Calculated properties

[r²SCAN] Sn2GeS3, two-dimensional (2D) nanosheet: energy of formation = -0.35 eV per atom
[vdW-DF-C09] SnGe5 (space group Cmc21) (remark: doubtful: it includes the strain energy of another functional's geometry): energy of formation = 0.04 eV per atom
[HSE06] TiAl (space group Pmma) (remark: doubtful: it includes the strain energy of another functional's geometry): energy of formation = -0.33 eV per atom [measured: TiAl (P4/mmm): formation enthalpy -0.38 eV/atom]
[r²SCAN] Cd5HgS3Te3 (space group Cm): energy of formation = -0.56 eV per atom